Computed values

Compound & Symmetry & Case & Theory & Remark & Result & measured \\
\hline
CsAlTe$_2$ & C2/c & - & AM05 & - & formation energy -0.80 eV/atom & - \\
Pb$_5$SnSe$_3$S$_3$ & P4/mmm & - & SOGGA & - & bulk modulus B$_0$ 59 GPa & - \\
Pb6S5 & C2/m & - & PET-OMat-S (machine-learned potential) & without LO-TO splitting & highest-frequency Γ mode without LO–TO splitting 212 1/cm & - \\
CsOsF$_6$ & R$\bar{3}$m & ε_[1$\bar{1}$00] = -0.5%, uniaxial & HSE06 & doubtful & electron effective mass 6.00 mₑ & - \\
Rb$_2$MoF$_6$ & P$\bar{3}$m1 & lattice parameters set to Cs$_2$MoF$_6$ values & LDA & - & net magnetic moment μ 0.22 μ_B/atom & - \\
Co5PtAl6 & Cmmm & - & PET-OMat-S (machine-learned potential) & - & lowest q = 0 optical phonon frequency ν$_{opt}$ (minus sign if imaginary) 115.6 1/cm & - \\
Ca$_2$Ni$_3$ & P$\bar{3}$m1 & - & MS-B86bl & - & formation energy -0.07 eV/atom & - \\
Cu$_5$AgP & P4/mmm & - & SOGGA & - & reflectance R at λ = 589 nm 61.27 %; n at 589 nm 2.087; extinction coefficient k at 589 nm 3.467; n at 193 nm 1.309; extinction coefficient k at 193 nm 1.632 & - \\
In7NAs3Bi3 & R3m & - & AM05 & - & density of states within about 0.4 eV of the Fermi energy 0.172 states/eV per atom & - \\
Li2ThBi2 & P-3m1 & - & r2SCAN+SOC & - & formation energy -0.72 eV/atom & - \\
Si$_2$CP$_4$ & Aea2 & - & HSE06 & - & D$_{calc}$ 2.192 g/cm3; average nearest-neighbor distance ⟨d$_{NN}$⟩ 1.988 Å; unit-cell parameter a 6.291 Å; b-axis lattice constant 15.76 Å; unit-cell parameter c 5.873 Å; average distance from the P site to the atoms in its nearest-neighbour shell 2.105 Å & - \\
rock-salt GaN & Fm-3m & - & HSE06 & - & mean atomic volume 9.3 Å3/atom & GaN (P63mc): volume = 11.52 Å³/atom (diffraction) \\
Pt2PdTeSe5 & Cm & - & MACE-MPA-0 (machine-learned potential) & doubtful: it relaxed to a cell whose proportions differ from the given one's by over 8% & bulk modulus B$_0$ 45 GPa & - \\
PtIr$_2$NiGe$_4$ & Pm & - & PET-OMat-S (machine-learned potential) & - & G$_H$ 63.05 GPa; Young's modulus E in the Hill approximation 165.6 GPa; ν$_{VRH}$ 0.313; isotropic aggregate V$_P$ 4.355 km/s; transverse elastic wave velocity in the polycrystal 2.271 km/s; Debye temperature derived from elastic moduli 301.7 K & - \\
TiNbPtSi3 & Amm2 & - & PBEsol & - & formation energy -0.56 eV/atom & - \\
GaGeS$_3$ & P$\bar{3}$1m & - & vdW-DF3-opt2 & - & electron effective mass 0.15 mₑ & - \\
C$_6$H$_{22}$Br$_4$N$_2$Sn & P$\bar{1}$ & - & rVV10 & - & lowest q = 0 optical phonon frequency ν$_{opt}$ (minus sign if imaginary) 36.26 1/cm & - \\
ordered Pd$_5$AuSe$_{0.5}$S$_{0.5}$ & I4/mmm & ε_[001] = +2%, uniaxial & r2SCAN & - & strain averaged over the two transverse directions -0.727 % & - \\
TiPt$_2$Al$_4$ & R$\bar{3}$m & - & vdW-DF-C09 & doubtful: it includes the strain energy of another functional's geometry & formation energy -0.80 eV/atom & - \\
Zr2NbVO8F2 & Cm & - & HSE06 & - & computed direct band gap 4.714 eV & - \\
CuAg$_3$Si$_2$Se$_6$ & P1 & pressure: 4 GPa & PET-OMat-S (machine-learned potential) & - & mean atomic volume 22.1 Å3/atom & - \\
NiCo$_3$ & P4/nmm & - & PBEsol & - & density of states within about 0.2 eV of the Fermi energy 1.106 states/eV per atom; spin polarization around the Fermi energy -72.37 %; largest on-site spin moment 1.642 μ_B; μ$_{orb}$ of the most magnetic element 0.068 μ_B & - \\
C12H8AgN5O3 & C2 & at 2 GPa & r2SCAN+D3(BJ) & - & lowest q = 0 optical phonon frequency ν$_{opt}$ (minus sign if imaginary) 22.82 1/cm & - \\
Y4Ag3Zn & P4/mmm & - & PET-MAD-S 1.6 (machine-learned potential) & - & mean atomic volume 23.6 Å3/atom & - \\
Ta$_3$PdIr$_2$ & P4/mmm & - & HSE06 & - & lowest q = 0 optical phonon frequency ν$_{opt}$ (minus sign if imaginary) 64.68 1/cm & - \\
TiPt2S2Se4 & P-3m1 & -2% biaxial strain in the (0001) plane & GFN1-xTB (tight binding) & doubtful: it relaxed to a cell whose proportions differ from the given one's by over 8% & density of states within about 0.2 eV of the Fermi energy 1.219 states/eV per atom; strain-induced change in total energy 4.387 meV/atom; ⟨σ$_∥$⟩ (tension positive) -1.688 GPa & - \\
AuCu$_2$Ag & P4/mmm & - & PET-OMat-S (machine-learned potential) & - & lowest q = 0 optical phonon frequency ν$_{opt}$ (minus sign if imaginary) 87.33 1/cm & - \\
HfVS$_3$Te & P3m1 & (0001) in-plane biaxial strain of -3% & r2SCAN+rVV10 & - & relative change in the (0001) interplanar spacing 1.551 % & - \\
ZnSeO$_4$ & I4$_1$/a & - & vdW-DF3-opt2 & - & computed direct band gap 2.673 eV & - \\
CuCd2ScTe4 & Aem2 & - & r2SCAN & - & electron effective mass 0.39 mₑ & - \\
HfTaGe & P4/nmm & pressure: 2.5 GPa & M11-L & - & density of states within about 0.2 eV of the Fermi energy 0.351 states/eV per atom & - \\
Ru$_2$IrO$_6$ & P$\bar{3}$m1 & - & rMS-RPBEl & - & mean atomic volume 9.6 Å3/atom & - \\